Relaxed structures from a DFT study of InN (P63mc) with Si on 6.25% of the In sites (2.0×10²¹ cm⁻³); periodic array of neutral dopants, at the undoped r2SCAN lattice

They can include metastable forms, forms that only their symmetry keeps from distorting, and reference structures, such as a clean host or a free molecule. Many lattices were held, and may come from another functional.

A doped cell (In15SiN16), relaxed in r2SCAN on the undoped crystal's lattice:
{"group": "P3m1", "cell": {"a": 7.095, "c": 11.444}, "sites": [["In", "1a", 0, 0, 0.2475], ["In", "1a", 0, 0, 0.7537], ["In", "1b", "1/3", "2/3", 0.0026], ["In", "3d", 0.003, 0.5015, 0.2571], ["In", "3d", 0.0071, 0.5036, 0.7456], ["In", "3d", 0.329, 0.1645, 0.5005], ["In", "3d", 0.3367, 0.1684, 0.0005], ["N", "1a", 0, 0, 0.0574], ["N", "1a", 0, 0, 0.564], ["N", "1b", "1/3", "2/3", 0.341], ["N", "1b", "1/3", "2/3", 0.8141], ["N", "3d", 0.0016, 0.5008, 0.0666], ["N", "3d", 0.0509, 0.5255, 0.5502], ["N", "3d", 0.3317, 0.1658, 0.3125], ["N", "3d", 0.3383, 0.1692, 0.8071], ["Si", "1b", "1/3", "2/3", 0.4985]]}
